First-principles data

zinc-blende aluminum antimonide, (110)-oriented surface, 4.4 Å film | HSE06@PBE | computed min. direct gap 2.242 eV; vs experiment: bulk AlSb (F-43m): smallest direct gap 2.3 eV (300 K)
GeSb2Se2Te2 in R3m, 2D sheet, 1 layer | HSE06 (remark: doubtful: the step to a band edge, which was taken from another method's bands, may not hold here) | computed band-gap energy 0.80 eV
ZrTi2N3 in I4/mmm | PBE | density of states N(E) averaged over approximately EF ± 0.2 eV 0.397 states/eV per atom
ScIn4AlN6 in Cm, neutral Cu interstitial, 36-atom cell | PBE | computed widest gap in the density of states around EF 0.615 eV | computed E_LUMO − E_HOMO 0.000 eV
ordered In0.25Al0.75N in P3m1, neutral aluminum vacancy (site 1 of 3), 32-atom cell, from the pure elements | revPBE+D3(BJ) (remark: doubtful: it includes the strain energy of another functional's geometry) | formation energy 8.62 eV
Sn2PtS3Se3 in Cm, sheet, 2 layers | r²SCAN+rVV10 (remark: doubtful) | IP 5.91 eV
SnPbSSe, neutral tin-on-lead antisite in a sheet, 36-atom cell | LDA (remark: doubtful) | electron affinity (EA) 3.68 eV
BaZnBO3F in P-6 | SevenNet-l3i5 (machine-learned potential) | volume per atom 14.2 A^3/atom; vs experiment: volume 13.59 Å³/atom (diffraction)
AgAl6 in C2/m, neutral aluminum vacancy (next to 1 Ag and 11 Al), 28-atom cell | PBEsol | density of states N(E) averaged over approximately EF ± 0.4 eV 0.419 states/eV per atom
TaNbC2 in C2/m | PBE | minimum interatomic distance 2.209 Å
Ge2BiSbTe5 in Cm, (010)-oriented surface, 9.1 Å film | PET-OMat-S (machine-learned potential) | γ_surf 0.13 J m-2
HfTaS2Te2 in P2/m | rVV10 | computed band-gap energy 0.00 eV
Ta3NbV2N6 in P-6 | PBE | volume per atom 10.8 A^3/atom
Zn5S4Se in R3m, (11-20) surface, 7.7 Å film | PBEsol | electron affinity (EA) 3.57 eV
hcp aluminum in P63/mmc, (10-10)-oriented surface, 14.8 Å film | MS2 | computed band-gap energy 0.00 eV; vs experiment: bulk Al (Fm-3m): band gap 0 eV (a metal, no gap)
Hf2ZrW3N6 in P-6 | LAK | computed band-gap energy 0.00 eV
Ga2AlP3 in Imm2, neutral P-on-Al antisite, 30-atom cell | PBE | computed widest gap in the density of states around EF 0.934 eV | computed E_LUMO − E_HOMO 0.223 eV
PdNb2S6 in C2/m, sheet, 2 layers | r²SCAN+D3(BJ) | nearest-neighbor distance averaged over all atoms 2.399 Å | thickness between the outermost atoms 9.470 Å | average spacing between neighboring layers 5.844 Å
khatyrkite (Al2Cu), (101)-oriented surface, 3.8 Å film | vdW-DF-cx | density of states N(E) averaged over approximately EF ± 0.2 eV 0.510 states/eV per atom
FeTaSe4 in Cm | optB88-vdW | density of states N(E) averaged over approximately EF ± 0.2 eV 0.307 states/eV per atom
aluminum phosphide, 2D sheet | PBEsol | computed band-gap energy 2.27 eV
Heusler LiAg2In, magnesium atom occupying a silver lattice site, 1 in 16 | PBE | length of lattice vector a 6.653 Å | average distance from the impurity site to the 8 nearest atoms 2.958 Å | relative change in mean atomic volume 0.728 %
D019 MgCd3 in P63/mmc | LDA (remark: doubtful: it includes the strain energy of another functional's geometry) | formation energy from the elements -0.08 eV atom⁻¹; vs experiment: formation enthalpy -20.8 kJ/mol for MgCd3 (298 K)
rutile iridium oxide, (100)-oriented surface, 11.4 Å film | PBEsol | electron work function 6.20 eV
ordered Sn0.5Si0.5O2 in Cmmm, (010)-oriented surface, 9.8 Å film | PBE | computed min. direct gap 1.294 eV
Ge3C in P-4m2 | PBEsol | B0 104 GPa
ordered TaTe1.5S0.5, 2D sheet | PBEsol | electron work function 5.03 eV
ordered InP0.5As0.5 in P3m1, (11-20)-oriented surface, 4.2 Å film | optB88-vdW | IP 5.46 eV
PbCl2-type barium iodide, (001)-oriented surface, 16.3 Å film | PBE | γ_surf 0.10 J m-2
Y2C2IBr in Cm | PBE+D3(BJ) | density of states N(E) averaged over approximately EF ± 0.2 eV 0.282 states/eV per atom
In3Al2AsSb4 in Cm, silicon atom occupying an indium lattice site (site 2 of 3), 1 in 9 | PBEsol+D3 | computed E_LUMO − E_HOMO 0.000 eV
Be3ZnSTe2Se in Cm | MACE-MPA-0+D3(BJ) (machine-learned potential) | GH 36.01 GPa | modulus of elasticity (Hill average) 92.59 GPa | largest normal-mode wavenumber at the simulation cell's Brillouin-zone center 551.4 cm^-1 | ΔH_mix relative to Be3ZnSSe3 (R3m) and Be3ZnSTe3 (R3m) 29.48 meV per atom